{"compound": "CaPdSb2O6", "space_group": "R3", "system": "on the lattice of CaPdBi2O6", "method": "HSE", "computed smallest direct gap [eV]": 2.062}
{"compound": "B2NP", "space_group": "P-4m2, no. 115", "system": "-3% biaxial strain in the (110) plane", "method": "RS-DDH", "computed smallest direct gap [eV]": 1.782}
{"compound": "CaCuP", "space_group": "P6_3/mmc, no. 194", "method": "HSE", "remark": "doubtful", "computed smallest direct gap [eV]": 1.375}
{"compound": "Al5As3Sb2", "space_group": "R3m, no. 160", "system": "on the lattice of Ga5As3Sb2", "method": "HISS", "computed smallest direct gap [eV]": 1.733}
{"compound": "SnSiO4", "space_group": "Cmmm, no. 65", "system": "at 10 GPa", "method": "HSE", "computed smallest direct gap [eV]": 4.719}
{"compound": "Ba2SrAl2AsP3", "space_group": "Cm", "method": "GGA-PBEsol", "remark": "doubtful: the gap is so narrow that the bands may be crossed or inverted", "computed smallest direct gap [eV]": 0.180}
{"compound": "Ba2AgP", "space_group": "R-3m, no. 166", "method": "HSE", "computed smallest direct gap [eV]": 1.418, "mh* (harmonic average over directions) [m_e]": 0.894, "GH [GPa]": 11.88, "Hill Young's modulus EH [GPa]": 29.89, "stiffness matrix element C11 [GPa]": 41.56, "stiffness matrix element C12 [GPa]": 12.62}
{"compound": "Li2AgF3", "space_group": "Immm", "method": "GGA-PBEsol", "computed smallest direct gap [eV]": 2.373}
{"compound": "Ra2Be4AsP3", "space_group": "Amm2, no. 38", "method": "DFT-LDA", "remark": "doubtful: the gap is so narrow that the bands may be crossed or inverted", "computed smallest direct gap [eV]": 0.235}
{"compound": "TiSiC2", "space_group": "P63mc", "system": "at 10 GPa", "method": "r²SCAN", "computed smallest direct gap [eV]": 1.168}
{"compound": "GeZr2TiO8", "space_group": "Cmm2, no. 35", "system": "on the lattice of HfZr2TiO8", "method": "evGW0@r2SCAN", "computed smallest direct gap [eV]": 3.969}
{"compound": "ScGaAl2N4", "space_group": "P3m1, no. 156", "system": "-1.5% uniaxial strain along [0001]", "method": "mBEEF", "computed smallest direct gap [eV]": 3.656}
{"compound": "zincblende GaN", "system": "+2.25% uniaxial strain along [111], other dimensions held", "lab value": "unstrained GaN (zincblende, F-43m): band gap = 3.3 eV (low temperature)", "method": "TM", "computed smallest direct gap [eV]": 1.513}
{"compound": "AgZn2AlTe4", "space_group": "I-42m, no. 121", "method": "HSE", "computed smallest direct gap [eV]": 1.984, "mh* (harmonic average over directions) [m_e]": 0.312, "GH [GPa]": 21.06, "Hill Young's modulus EH [GPa]": 54.93, "stiffness matrix element C11 [GPa]": 65.16, "stiffness matrix element C12 [GPa]": 36.74}
{"compound": "RbMgAuSe2", "space_group": "Cmme, no. 67", "method": "evGW0@r2SCAN", "computed smallest direct gap [eV]": 3.450}
{"compound": "chalcopyrite CuInTe2", "system": "-3% uniaxial strain along [100], other dimensions held", "lab value": "unstrained CuInTe2 (I-42d): band gap = 1.06 eV", "method": "HSE", "computed smallest direct gap [eV]": 1.048, "strain energy [meV/atom]": 5.596, "uniaxial normal stress (compression negative) [GPa]": -1.996}
{"compound": "FrCs2I3Br6", "space_group": "C2/m, no. 12", "method": "HSE", "computed smallest direct gap [eV]": 2.900}
{"compound": "HgZnSe2", "space_group": "R3m", "method": "HSE", "computed smallest direct gap [eV]": 0.574}
{"compound": "Sc2InAlN4", "space_group": "Cmmm, no. 65", "method": "HSE", "computed smallest direct gap [eV]": 2.070}
{"compound": "GaAlO2", "space_group": "R-3m, no. 166", "system": "+2.4% uniaxial strain along [1-100], other dimensions held", "method": "HSE", "remark": "doubtful", "computed smallest direct gap [eV]": 0.952}
{"compound": "LiZn2GaO4", "space_group": "I-42m, no. 121", "system": "on the lattice of LiZn2AlO4", "method": "evGW0@PBEsol", "computed smallest direct gap [eV]": 4.130}
{"compound": "Pb5S2Se2Te", "space_group": "R3m, no. 160", "method": "HSE", "computed smallest direct gap [eV]": 0.738}
{"compound": "Pb6HfO8", "space_group": "Fm-3m", "method": "GW (G₀W₀@r2SCAN)", "computed smallest direct gap [eV]": 0.470}
{"compound": "GaBNAs", "space_group": "P-6m2", "system": "at 2 GPa", "method": "HSE06+D3(BJ)", "remark": "doubtful: the gap is so narrow that the bands may be crossed or inverted", "computed smallest direct gap [eV]": 0.437}
{"compound": "ZnCd2HgSe4", "space_group": "Pmm2, no. 25", "method": "HSE12s", "computed smallest direct gap [eV]": 1.228}
{"compound": "Mg2Cd3Se5", "space_group": "R-3m, no. 166", "system": "+1.8% shear strain between [1-100] and [11-20]", "method": "HSE", "computed smallest direct gap [eV]": 1.488, "strain energy [meV/atom]": 0.829, "σ_shear [GPa]": 0.671}
{"compound": "Cd6S2Te3Se", "space_group": "P1, no. 1", "method": "HISS", "computed smallest direct gap [eV]": 1.834, "mh* (harmonic average over directions) [m_e]": 0.333}
{"compound": "Na3MoO3F3", "space_group": "R3, no. 146", "system": "-4.5% biaxial strain in the (0001) plane", "method": "r2SCAN0", "computed smallest direct gap [eV]": 6.873}
{"compound": "BaBO3", "space_group": "P1, no. 1", "method": "evGW0@r2SCAN", "computed smallest direct gap [eV]": 6.622}
{"compound": "SiBr4", "space_group": "I-42m, no. 121", "system": "at 4 GPa", "method": "DD-RSH-CAM", "computed smallest direct gap [eV]": 6.590}
{"compound": "LiSnBr3", "space_group": "P2_1/m, no. 11", "system": "+3.38% shear strain between [100] and [010]", "method": "HSE12s", "computed smallest direct gap [eV]": 3.512}
{"compound": "Al3PSb2", "space_group": "Imm2", "system": "+4.5% biaxial strain in the (001) plane", "method": "HSE", "computed smallest direct gap [eV]": 1.465}